Computed values

K2V3O8 (P4bm) / r²SCAN / bulk modulus 42 GPa
K₃Mg₂Cl₇ (I4/mmm, tetragonal) / r²SCAN+rVV10 / bulk modulus 31 GPa
SrPt2Zn4 (P42/mnm) / r²SCAN / bulk modulus 99 GPa
cobalt(II,III) sulfide (Fd3̄m, cubic) / r²SCAN / bulk modulus 107 GPa
PuNi3-type GdFe₃ / r²SCAN / bulk modulus 104 GPa
YInSe₃ (Pnma, orthorhombic) / r²SCAN+rVV10 / bulk modulus 62 GPa
W₂O₃(PO₄)₂ (Pnma, orthorhombic) / r²SCAN / bulk modulus 48 GPa
BaCrTeO₆ (C2, monoclinic) / r²SCAN / bulk modulus 99 GPa
sodium iridate (C2/m, monoclinic) / r²SCAN / bulk modulus 108 GPa [experiment: bulk modulus 89.9 GPa (single crystal, high-pressure single-crystal X-ray diffraction)]
Cd2GeS4 (I-42m) / r²SCAN / bulk modulus 35 GPa
CrOF (Pmmn) / r²SCAN+rVV10 / bulk modulus 84 GPa
VNi₆Ge (P4/mmm, tetragonal) / r²SCAN / bulk modulus 224 GPa
RhPd2Bi (Pmma) / r²SCAN+rVV10 / bulk modulus 171 GPa
CaAl₂Si₂ (P3̄m1, trigonal) / r²SCAN / bulk modulus 67 GPa
Sr₄Al₆O₁₂S (I4̄3m, cubic) / r²SCAN / bulk modulus 89 GPa
lithium orthotitanate (Cmcm, orthorhombic) / r²SCAN / bulk modulus 87 GPa